DFT results

formula	space group	system	functional	result	lab value
pyrochlore Sc2Si2O7	Fd-3m	-	r2SCAN	density ρ 4.28 g/cm³; energy above the lowest-energy combination of other phases 68 meV/atom; cohesive energy per atom 6.76 eV/atom	density = 4.28 g/cm³ (pyrochlore)
rhombohedral CsGa(SeO$_4$)$_2$(0001) slab	R$\bar{3}$, no. 148	-	r²SCAN+rVV10	depth of the conduction band minimum below the vacuum level in semilocal DFT 2.06 eV; ionization energy (IE) calculated with a semilocal XC functional 6.11 eV	-
orthorhombic CALYO	Aem2, no. 39	-	r2SCAN	enthalpy of formation -3.50 eV/atom	-
monoclinic BeAl$_{27}$C$_{20}$As	Cm, no. 8	H in an interstitial position	the study of a defect (r²SCAN, against HSE06's band edges)	defect formation enthalpy at mid-gap E$_F$ under the growth conditions most favourable to the defect 1.12 eV	-
MgSb2O6	P42/mnm	(100) surface	r2SCAN	surface energy per unit area 1.47 J/m^2	-
NiAs-type manganese arsenide	-	-	r2SCAN	density ρ 6.20 g/cm³; energy above the lowest-energy combination of other phases -66 meV/atom; cohesive energy per atom 3.49 eV/atom; density of states at the Fermi level 0.40 per eV per atom	density = 6.18 g/cm³
Zr27C26	Fm-3m	-	r2SCAN	modulus of elasticity in shear 166 GPa; tensile modulus 398 GPa	-
Cu3In3Pb2Sn	P3m1	-	r2SCAN	net magnetization 0.00 μ_B/atom	-
ScVO3	R-3	neutral Sc vacancy	r2SCAN	total magnetic moment change ΔM upon vacancy formation -3 μB	-
trigonal PtSn$_4$(10$\bar{1}$2) slab	P3$_1$21, no. 152	-	r2SCAN	WF 4.39 eV	PtSn4 (orthorhombic PtSn4, Ccce): work function = 4.7 eV (film, (010) face, photoemission secondary electron cut-off)
hexagonal Ag$_2$Zn$_{11}$Al$_3$	P$\bar{6}$m2, no. 187	-	r²SCAN+rVV10	enthalpy of formation 0.03 eV/atom	-
monoclinic ordered Mg$_{0.5}$Cd$_{0.5}$As$_2$(001) slab	Pc, no. 7	-	r2SCAN	surface energy per unit area 0.39 J/m^2	-
orthorhombic Fe3B	Pnma	(101) surface	r2SCAN	surface energy per unit area 2.67 J/m^2	-
tetragonal strontium sulfate(001) slab	I4$_1$/a, no. 88	-	r2SCAN	surface energy per unit area 0.46 J/m^2	-
monoclinic Cu$_2$ReO$_5$	C2/m, no. 12	-	HSE06	calculated minimum direct energy gap 1.59 eV; density ρ 5.55 g/cm³; energy above the lowest-energy combination of other phases 78 meV/atom	-
trigonal BiSb$_2$Te$_3$	P$\bar{3}$m1, no. 164	-	r²SCAN+rVV10	net magnetization 0.00 μ_B/atom	-